Calculated properties

* VNb3C2N2 (No. 123): PET-OMat-S (machine-learned potential) cell volume per atom 10.8 A^3/atom
* KHBr2 (No. 166): PET-OMat-S (machine-learned potential) cell volume per atom 38.1 A^3/atom
* MgHg3S2Te2 (No. 160): PET-MAD-S 1.6 (machine-learned potential) cell volume per atom 30.2 A^3/atom
* K2NiF4-type Rb2MgF4 (No. 139), +3% strain applied along the [100] axis: r²SCAN cell volume per atom 16.4 A^3/atom
* VNi2Al (No. 225): r²SCAN cell volume per atom 11.9 A^3/atom
* CaZn2AlSi (No. 44): optB86b-vdW cell volume per atom 18.3 A^3/atom
* YAlO3 (yttrium orthoaluminate) (No. 62), -2.4% (001) biaxial strain: r²SCAN cell volume per atom 9.9 A^3/atom; vs lab value: unstrained YAlO3 (P63/mmc): volume 12.34 Å³/atom (diffraction)
* LaYInAl (No. 216): LDA cell volume per atom 25.4 A^3/atom
* LaZr2Zn (P4/mmm): GGA-PBEsol cell volume per atom 22.2 A^3/atom
* Ag3Al5 (No. 10): HSE06 cell volume per atom 16.7 A^3/atom
* CsLaTe2 (No. 160): r²SCAN cell volume per atom 44.1 A^3/atom
* CsSbI6 (No. 166): GGA-PBEsol cell volume per atom 42.3 A^3/atom
* AuBiAs (No. 156): r²SCAN cell volume per atom 23.6 A^3/atom
* NiAgAl4 (No. 123): GGA-PBEsol cell volume per atom 16.6 A^3/atom
* Ba4ZnIn (No. 123): r²SCAN cell volume per atom 46.2 A^3/atom
* Zn5S3Te2 (No. 160): r²SCAN cell volume per atom 23.0 A^3/atom